Simulation summary

We ran r²SCAN on the (100) surface of Mn4Ge (#87) and found that its E_vac − EF is 3.56 eV.
When NbPdS3 (#10) is calculated with r2SCAN+rVV10, the formation energy is -0.87 eV atom⁻¹.
When AgZn2InSe4 (P-3m1) is calculated with r2SCAN+rVV10, the formation energy is -0.60 eV atom⁻¹.
We ran r²SCAN on Fe2Al5Ge3 (#38) and found that its net magnetic moment μ is 0.01 μ_B/atom.
When CaFeO(AsO4) (#19) is calculated with r2SCAN+U, the G is 47 GPa and the Young's modulus is 119 GPa.
We ran r²SCAN on TiGe2N4 (#148) and found that its volume per atom is 12.9 Å³/atom.
We ran r²SCAN on GdAlO3 perovskite and found that its G is 123 GPa and its Young's modulus is 307 GPa. In experiments on GdAlO3 (Pnma), the shear modulus is 120 GPa (perovskite, isotropic aggregate value).
When Ru3Bi5 (#147) is calculated with r2SCAN+rVV10, the theoretical density is 10.15 g/cm³, the decomposition energy (negative if stable) is 54 meV/atom, the E_coh is 4.05 eV atom⁻¹ and the DOS at the Fermi level is 0.39 per eV per atom.
When ZrN2O5 (#12) is calculated with r2SCAN+rVV10, the volume per atom is 14.3 Å³/atom.
When In2Se3 (R3m) is calculated with r2SCANh, the formation energy is -0.72 eV atom⁻¹. Measurements on it find a formation enthalpy of -275.8 kJ/mol, or -0.5717 eV/atom (recommended value from an assessment of experiments).
We ran r2SCAN+rVV10 on Zn2S3 (#31) and found that its calculated E_gap is 0.92 eV.
When the (001) surface of SrBi5O9 (#1) is calculated with r2SCAN+rVV10 (remark: perhaps lowered by a distortion), the E_surf is 0.30 J/m^2.
We ran HSE06 on LiHoGe (#189) (remark: 4f levels left out) and found that its calculated E_gap is 0.00 eV.
We ran r2SCAN+rVV10 on LaBiZnO4 (Pca21) and found that its volume per atom is 15.3 Å³/atom.
We ran r2SCAN+U+rVV10 on CrSnF7 (#20) and found that its volume per atom is 12.0 Å³/atom.
We ran r²SCAN on MnCo2Ge2 (P-3m1) and found that its volume per atom is 13.4 Å³/atom.
We ran r2SCAN+U on KFeO2 (#33) and found that its theoretical density is 3.28 g/cm³ and its decomposition energy (negative if stable) is 6 meV/atom.
When CaZn2O3 (Pnma) is calculated with r²SCAN, the theoretical density is 4.78 g/cm³, the decomposition energy (negative if stable) is 119 meV/atom and the E_coh is 4.30 eV atom⁻¹.
We ran r2SCAN+rVV10 on BiOS (Cmce) and found that its theoretical density is 7.71 g/cm³, its decomposition energy (negative if stable) is 76 meV/atom and its E_coh is 3.75 eV atom⁻¹.
We ran r2SCAN+U on SrMgHf2O6 (#11) (spin-restricted) and found that its calculated E_gap is 3.86 eV.
When Ru3O8 (#53) is calculated with r²SCAN, the volume per atom is 10.5 Å³/atom.
When Sn2NbSiS6 (P-1) is calculated with r2SCAN+rVV10, the formation energy is -0.76 eV atom⁻¹.
We ran a study of an altermagnet's splitting in HSE06 (with r2SCAN's k-mesh correction) on orthorhombic perovskite NaNiF3 (remark: from a coarse k-mesh) and found that its HSE06 mean altermagnetic band splitting is 0.004 eV.
When Mn2ZnC (R-3m) is calculated with r²SCAN, the formation energy is -0.08 eV atom⁻¹.